Simulation summary

DFT-HSE06 run on triclinic GaO2PS2 (No. 1) finished: cell parameter a = 5.163 Å, b-axis length = 5.395 Å, c-axis lattice parameter = 5.452 Å, crystallographic density D_x = 2.780 g/cm3, average nearest-neighbour interatomic distance = 1.753 Å
DFT-r2SCAN run on tetragonal FeTi4 (No. 87) finished: cell parameter a = 7.148 Å, c-axis lattice parameter = 3.000 Å, crystallographic density D_x = 5.359 g/cm3, average nearest-neighbour interatomic distance = 2.551 Å, d_min(Ti–first shell) = 2.551 Å, longest center-to-vertex distance in the Ti coordination polyhedron = 3.000 Å
DFT-PBEsol run on ThSi2-type Si2Y finished: cell parameter a = 3.912 Å, c-axis lattice parameter = 14.68 Å, crystallographic density D_x = 4.289 g/cm3, average nearest-neighbour interatomic distance = 2.562 Å; vs experimental value: a = 4.04, c = 13.42 Å (alpha-ThSi2 type), density = 4.39 g/cm³ (tetragonal, theoretical density)
DFT-r2SCAN run on hexagonal AgSiSr (No. 194) finished: cell parameter a = 4.334 Å, c-axis lattice parameter = 9.317 Å, crystallographic density D_x = 4.898 g/cm3, average nearest-neighbour interatomic distance = 2.808 Å
DFT-HSE06 run on scheelite CaO4W, ε_[001] = -3%, uniaxial finished: cell parameter a = 5.302 Å, c-axis lattice parameter = 11.06 Å, crystallographic density D_x = 6.152 g/cm3, average nearest-neighbour interatomic distance = 1.885 Å, d_min(O–first shell) = 1.780 Å, longest center-to-vertex distance in the O coordination polyhedron = 1.780 Å; vs experimental value: unstrained CaO4W (I41/a): a = 5.243, c = 11.374 Å (diffraction), density = 6.062 g/cm³ (293 K)
DFT-HSE06 run on monoclinic BeCdS3Zn (No. 8) finished: cell parameter a = 6.566 Å, b-axis length = 3.791 Å, c-axis lattice parameter = 9.503 Å, crystallographic density D_x = 3.974 g/cm3, average nearest-neighbour interatomic distance = 2.254 Å, mean interatomic distance between zinc and its 4 nearest neighbouring atoms = 2.333 Å
rVV10 run on 1T-NbSe2 (No. 164), P = 4 GPa finished: cell parameter a = 3.464 Å, c-axis lattice parameter = 6.078 Å, crystallographic density D_x = 6.595 g/cm3, average nearest-neighbour interatomic distance = 2.619 Å, d_min(Nb–first shell) = 2.619 Å, longest center-to-vertex distance in the Nb coordination polyhedron = 2.619 Å; vs experimental value: NbSe2 (1T, P-3m1) at ambient pressure: a = 3.53, c = 6.29 Å; NbSe2 (hexagonal, P63/mmc) at ambient pressure: density = 6.3 g/cm³ (298 K)
DFT-r2SCAN run on LaZnAl (Imm2), +2% biaxial strain in the (001) plane finished: cell parameter a = 4.767 Å, b-axis length = 7.922 Å, c-axis lattice parameter = 7.469 Å, crystallographic density D_x = 5.445 g/cm3, average nearest-neighbour interatomic distance = 2.809 Å, d_min(Zn–first shell) = 2.613 Å
DFT-r2SCAN run on NaAg2ScCl6 (R-3) finished: cell parameter a = 6.842 Å, c-axis lattice parameter = 17.72 Å, crystallographic density D_x = 3.442 g/cm3, average nearest-neighbour interatomic distance = 2.551 Å, d_min(Sc–first shell) = 2.498 Å, longest center-to-vertex distance in the Sc coordination polyhedron = 2.498 Å
DFT-r2SCAN run on hexagonal Hf4SSe (No. 187) finished: cell parameter a = 3.410 Å, c-axis lattice parameter = 11.98 Å, crystallographic density D_x = 11.35 g/cm3, average nearest-neighbour interatomic distance = 2.694 Å
DFT-r2SCAN run on monoclinic GaRh2Si2 (No. 12) finished: cell parameter a = 7.136 Å, b-axis length = 4.121 Å, c-axis lattice parameter = 4.948 Å, crystallographic density D_x = 7.570 g/cm3, average nearest-neighbour interatomic distance = 2.396 Å, mean interatomic distance between gallium and its 6 nearest neighbouring atoms = 2.526 Å
DFT-r2SCAN run on InGaB2N4 (I-42m) finished: cell parameter a = 4.084 Å, c-axis lattice parameter = 8.821 Å, crystallographic density D_x = 5.918 g/cm3, average nearest-neighbour interatomic distance = 1.748 Å